Simulation summary

SrAl2O4 (space group P21/m) was studied in PBEsol, where its volume per atom equals 11 Å³/atom. Experiment gives SrAl2O4 (P21) a volume of 13.71 Å³/atom (diffraction). Within rev-vdW-DF2, P (space group I4/mmm) is found to have a volume per atom of 16 Å³/atom. Measurements on P (Cmce) find a volume of 19.03 Å³/atom (293 K, diffraction). Rh2Sn3Pb (space group #42) was studied in r2SCAN+rVV10, where its volume per atom equals 20 Å³/atom. LaYMnRh2 (space group #59) was studied in r2SCAN, where its volume per atom equals 21 Å³/atom. Within LDA, In6GaSb7 (space group R3) is found to have a volume per atom of 33 Å³/atom. Rb3CoH6 (space group #225) (biaxial ε∥ = +2.4%, (111) plane) was studied in HSE06, where its volume per atom equals 16 Å³/atom. Hf2LuCo9 (space group R-3m) was studied in r2SCAN, where its volume per atom equals 13 Å³/atom. Within HSE06, Ti5Mo4Al (space group #123) is found to have a volume per atom of 16 Å³/atom. Within PET-OMAD-S+D3(BJ) (machine-learned potential), C18H12N4 (space group #2) is found to have a volume per atom of 10 Å³/atom. When it is measured, the volume is 11.19 Å³/atom (295 K, diffraction). Ge6Se5Te (space group #12) (pressurized to 2 GPa) was studied in PET-OMat-S (machine-learned potential), where its volume per atom equals 23 Å³/atom. Within PET-OMat-S (machine-learned potential), Ti2SiGe (space group #12) (biaxial ε∥ = -1%, (100) plane) is found to have a volume per atom of 15 Å³/atom. Within optB86b-vdW, CrCoTe (space group Cmcm) (at 4 GPa) is found to have a volume per atom of 17 Å³/atom.